Calculated properties

| Compound | Space group | System | Functional | Theoretical lowest direct band-gap energy E_dir [eV] | experiment |
|---|---|---|---|---|---|
| Al3GaO6 | Cm | -3% biaxial strain in the (010) plane | HSE06@PBE | 6.237 | Al3GaO6 (alloy, R-3c): band gap 7.88 eV (film, XPS energy-loss onset) |